Computed values

tantalum orthoborate (space group I4₁/amd) by r2SCAN => K 299 GPa, modulus of elasticity in shear 171 GPa, Young's modulus E 432 GPa
Na₃La₅Sb₆ (space group R3) by r²SCAN+rVV10 => K 44 GPa, modulus of elasticity in shear 21 GPa, Young's modulus E 55 GPa
Pt₂AgAu (space group R3̄m) by r2SCAN => K 195 GPa, modulus of elasticity in shear 53 GPa, Young's modulus E 146 GPa
cristobalite-type boron orthophosphate by r2SCAN => K 64 GPa, modulus of elasticity in shear 66 GPa, Young's modulus E 148 GPa; vs expt.: bulk modulus 56 GPa (powder, high-pressure X-ray diffraction)